Simulation summary

| compound | symmetry | case | functional | remark | result | experimental value |
|---|---|---|---|---|---|---|
| Ni3In2Ag | P6/mmm, hexagonal | - | SG4 | - | density of states within about 0.2 eV of the Fermi level 0.790 states/eV per atom | - |
| LiTiPdGa | F-43m, cubic | - | BEEF-vdW | - | lowest optical phonon at the zone centre (negative if imaginary) 174.9 cm⁻¹ | - |
| wurtz-stannite MgCu2SiSe4 | - | strained +4.5% in shear between [010] and [100] | PET-OMat-S (machine-learned potential) | - | energy relative to the unstrained cell 3.038 meV/atom; shear stress 0.958 GPa | - |
| ordered In0.2Ga0.8Sb | Imm2, orthorhombic | - | PET-MAD-S 1.6+D3(BJ) (machine-learned potential) | - | volume 29.5 Å³/atom | - |
| antimony sulfoiodide | C2/m, monoclinic | - | HSE06+D3(BJ) | - | calculated band gap 1.83 eV | SbSI (phase not stated): optical gap 1.79 eV (indirect forbidden gap, powdered single crystals, diffuse reflectance) |
| RbAlSi | P63/mmc, hexagonal | - | LDA | - | lowest optical phonon at the zone centre (negative if imaginary) 53.49 cm⁻¹ | - |
| rock-salt calcium oxide | Fm-3m, cubic | -3% [110] uniaxial strain | PBEsol | without LO-TO splitting | highest zone-center phonon 303 cm-1 | unstrained CaO (Fm-3m): highest zone-centre phonon 295 cm⁻¹ (infrared dielectric response) |
| SrAuZn2Sn | I4mm, tetragonal | - | WC | - | lowest optical phonon at the zone centre (negative if imaginary) 54.01 cm⁻¹ | - |
| MgTiGa2 | P4/mmm | +1.6% uniaxial strain along [001] | AM05 | - | volume 16.1 Å³/atom | - |
| Y3LuNi4Sb4 | P-43m | - | r2SCAN+rVV10 | - | electron effective mass 0.73 m_e | - |
| Ti2VC2Si | P3m1, trigonal | - | r2SCAN+SOC | - | density of states within about 0.4 eV of the Fermi level 0.341 states/eV per atom | - |
| Nb4Mo3Pt | Pmmm, orthorhombic | (001) in-plane biaxial strain of +4.5% | MACE-MPA-0 (machine-learned potential) | - | volume 17.6 Å³/atom | - |
| Ti2CoAl3 | R-3m, rhombohedral | with the lattice vectors of Ti2AgAl3 | PBEsol+SOC | - | calculated band gap 0.00 eV | - |
| ordered Hg0.5Zn0.5Se | Pmn21, orthorhombic | - | PBEsol | without LO-TO splitting | highest zone-center phonon 214 cm-1 | - |
| LiHfRhPb | F-43m | - | MS2 | - | volume 16.8 Å³/atom | - |
| tin carbide | Imm2, orthorhombic | with the lattice vectors of GeC | r2SCAN | without LO-TO splitting | highest zone-center phonon 1361 cm-1 | - |
| BeAg2GeS4 | I-4, tetragonal | - | PBEsol | - | electron effective mass 0.20 m_e | - |
| Sr2CP2BrI | Cm, monoclinic | - | PBEsol | - | lowest optical phonon at the zone centre (negative if imaginary) 35.40 cm⁻¹; mean electronic relative permittivity 5.311; long-wavelength refractive index (mean over directions) 2.305 | - |
| ZrZnAg | P4/nmm | - | r2SCAN+SOC | - | density of states within about 0.2 eV of the Fermi level 0.592 states/eV per atom | - |
| Ca3PbTe2Br4 | Pm, monoclinic | - | r2SCAN+rVV10 | - | electron effective mass 0.46 m_e | - |
| MgAg2Al2 | C2/m | - | EAM (force field) | doubtful: it relaxed to a cell whose proportions differ from the given one's by over 8%; without LO-TO splitting | highest zone-center phonon 250 cm-1 | - |
| PbIrF6 | R-3, rhombohedral | - | vdW-DF-cx | - | formation energy -2.00 eV/atom | - |
| MgY2In | Immm, orthorhombic | - | PET-OMat-S (machine-learned potential) | - | highest zone-centre vibration of the computed cell 217.5 cm⁻¹ | - |
| MgRh2Si | P4/mmm, tetragonal | - | MACE-MPA-0 (machine-learned potential) | - | shear modulus (Hill average) 65.19 GPa; Young's modulus (Hill average) 172.1 GPa; elastic constant C11 291.4 GPa; elastic constant C12 116.7 GPa; elastic constant C13 124.2 GPa; elastic constant C33 170.6 GPa | - |